Simulation summary

compound; symmetry; system; method; remark; result; experimental value
monoclinic silver carbonate; -; (010) biaxial strain, ε = +1.5%; PET-OMat-S+D3(BJ) (machine-learned potential); -; softest optical mode frequency at q = 0 (negative if unstable) 14.31 cm-1; -
TaZnAl2; I4/mmm, No. 139; -; SevenNet-l3i5 (machine-learned potential); -; bulk modulus K 133 GPa; -
SrAgLiGe2; I-4m2; on the lattice of SrAgCuGe2; DFT-PBEsol; without LO-TO splitting; highest optical phonon frequency at Γ 379 cm-1; -
Ru2Ni; P-3m1; +2.4% biaxial strain in the (0001) plane, other dimensions held; DFT (r2SCAN); -; "basal-plane ρe-ph at 300 K 20.04 μΩ·cm; phonon-limited electrical resistivity ρc at 300 K 30.23 μΩ·cm; λe-ph 0.959; electron MFP at 300 K 2.452 nm"; -
hcp Cd; P63/mmc; -; DFT (r2SCAN); -; "cell parameter a 2.977 Å; length of lattice vector c 5.721 Å; crystallographic density Dx 8.504 g/cm3; mean nearest-neighbor separation 2.977 Å; d_min(Cd–first shell) 2.977 Å; longest Cd–X distance (X = first-shell neighbor) 3.337 Å"; a = 2.979, c = 5.617 Å (hcp, 298 K), density = 8.65 g/cm³ (distorted hexagonal)
WNb; P21/m, No. 11; -; DFT-PBEsol; -; "λe-ph 0.281; electron MFP at 300 K 14.62 nm"; -
InGaNSb; R3m, No. 160; -; PET-MAD-S 1.6 (machine-learned potential); doubtful: it relaxed to a cell whose proportions differ from the given one's by over 8%; E_form 0.03 eV atom⁻¹; -
RuCuAl; Fmmm; -; hybrid DFT (HSE06); -; calculated E_gap 0.00 eV; -
CoCuPt8; Cmmm, No. 65; -; EAM (force field); -; softest optical mode frequency at q = 0 (negative if unstable) 65.67 cm-1; -
GaAl2BP4; Pmm2; -; GFN1-xTB (tight binding); -; cell volume per atom 19.1 Å³ per atom; -
Ba2Mg2SiGe; Pmc21; -; MACE-MPA-0 (machine-learned potential); -; cell volume per atom 28.6 Å³ per atom; -
MgHg4O5; I4/m, No. 87; -; N12; -; DOS within ~0.2 eV of EF 0.323 states/eV per atom; -
SrAu4P2; R-3m, No. 166; -; PET-MAD-S 1.6 (machine-learned potential); without LO-TO splitting; highest optical phonon frequency at Γ 205 cm-1; -
gamma′-TiCo3; -; (001) biaxial strain, ε = +0.75%; DFT-PBEsol; -; cell volume per atom 11.2 Å³ per atom; unstrained TiCo3 (Pm-3m): volume = 11.80 Å³/atom (diffraction)
Hf2SnS4Se2; P-3m1; +5.4% shear strain between [0001] and [1-100]; rVV10; -; "ΔE vs. the undeformed cell 1.433 meV per atom; shear stress τ 0.321 GPa"; -
MgZn2Se3; Pmn21, No. 31; -; DFT (r2SCAN); -; "softest optical mode frequency at q = 0 (negative if unstable) 44.05 cm-1; orientation-averaged phonon thermal conductivity at 300 K 12.09 W/m·K; orientation-averaged phonon thermal conductivity at 300 K for isotopically pure material 12.69 W/m·K"; MgZn2Se3 (alloy, P63mc): thermal conductivity = 2.287 W/(m K) (295 K, photopyroelectric calorimetry)